With r²SCAN+rVV10, we obtain for R-3m LaCuO2(01-12) on Pca21 CoAsS(010) a work of separation W_sep of 0.833 J/m^2, a closest atomic contact across the interface of 2.05 angstrom and an interface dipole potential step ΔV of -1.10 eV.
With HSE06 + spin-orbit coupling, we obtain for the Ga0.5625In0.4375As/Al0.6875Ga0.3125As0.9375P0.0625 heterojunction, pseudomorphic on GaAs(001) a CBM of Al0.6875Ga0.3125As0.9375P0.0625 relative to Ga0.5625In0.4375As of 0.598 eV, a VBM of Ga0.5625In0.4375As relative to Al0.6875Ga0.3125As0.9375P0.0625 of 0.574 eV, a theoretical Eg(In0.4375Ga0.5625As) of 0.784 eV and a theoretical Eg(Al0.6875Ga0.3125As0.9375P0.0625) of 1.96 eV.
Calculations on a-ZrO2 covered by Bi3Hf with r²SCAN with HSE06 band edges (remark: a learned potential made the glass; doubtful) yield a p-type Schottky barrier height of 4.12 eV.
Calculations on a PdCoO2/GaAs(110) stack with r²SCAN with HSE06 band edges (remark: this method failed a lab check: a barrier's change between two contacts on one III–V crystal; this method failed a lab check: a barrier's change between two nitrides or other such compounds on Si or Ge) yield an n-type Schottky barrier height of 0.246 eV and a p-type Schottky barrier height of 0.980 eV.
Calculations on Al2InN3 (space group No. 36) with an estimate of the branch point (r²SCAN+rVV10) yield a charge neutrality level above the VBM of 2.35 eV.
Calculations on the Ag(100)/Ca3PN(100) interface, coincidence cell 2 with r²SCAN+rVV10 with HSE06 band edges (remark: this method failed a lab check: a barrier's change between two metals on one substrate) yield an n-type Schottky barrier height of 1.34 eV and a p-type Schottky barrier height of 0.281 eV.
Calculations on LaOBr(001) on top of KYS2(0001), coincidence cell 2 with r²SCAN+rVV10 yield a work of separation W_sep of 0.161 J/m^2, a closest atomic contact across the interface of 3.42 angstrom and an interface dipole potential step ΔV of 0.916 eV.
Calculations on zincblende cadmium sulfide with r2SCAN yield an average volume per atom of 25 Å3/atom. Experiment gives it a volume of 24.81 Å³/atom (diffraction).
Calculations on Y3BiO7 (space group Cmcm) with r2SCAN yield an average volume per atom of 14 Å3/atom.
With r²SCAN+rVV10, we obtain for CuScS2(11-20) on top of PbS(110) a work of separation W_sep of 0.710 J/m^2, a closest atomic contact across the interface of 2.37 angstrom and an interface dipole potential step ΔV of 0.795 eV.
With r²SCAN+rVV10, we obtain for Ni3S2(21-31) on top of BaTi2O5(10-1), coincidence cell 2 a closest atomic contact across the interface of 1.92 angstrom and an interface dipole potential step ΔV of 1.45 eV.
With r²SCAN+rVV10, we obtain for Fm-3m Au(110) on R-3m KTbS2(10-14) (remark: this method failed a lab check: work of separation) a work of separation W_sep of 1.14 J/m^2.
Calculations on the Cu3Au(111)/La2O2Se(0001) interface with r²SCAN+rVV10 with HSE06 band edges (remark: this method failed a lab check: a barrier's change between two metals on one substrate) yield an n-type Schottky barrier height of 1.63 eV and a p-type Schottky barrier height of 1.63 eV.
Calculations on Cr(100) on top of HfSi2(010) with r²SCAN+rVV10 yield a work of separation W_sep of 3.57 J/m^2, a closest atomic contact across the interface of 2.39 angstrom and a contact potential difference Φ(Cr) − Φ(HfSi2) of -1.60 eV.
Calculations on RuO2(100) on top of SrN2O6(110) with r²SCAN+rVV10 (remark: this method failed a lab check: work of separation) yield a work of separation W_sep of 0.735 J/m^2.
Calculations on P63/mmc V2AlC(0001) on Fm-3m ZrC(100), fit 2 with r²SCAN+rVV10 yield a work of separation W_sep of 3.80 J/m^2, a closest atomic contact across the interface of 2.06 angstrom and a contact potential difference Φ(V2AlC) − Φ(ZrC) of 0.759 eV.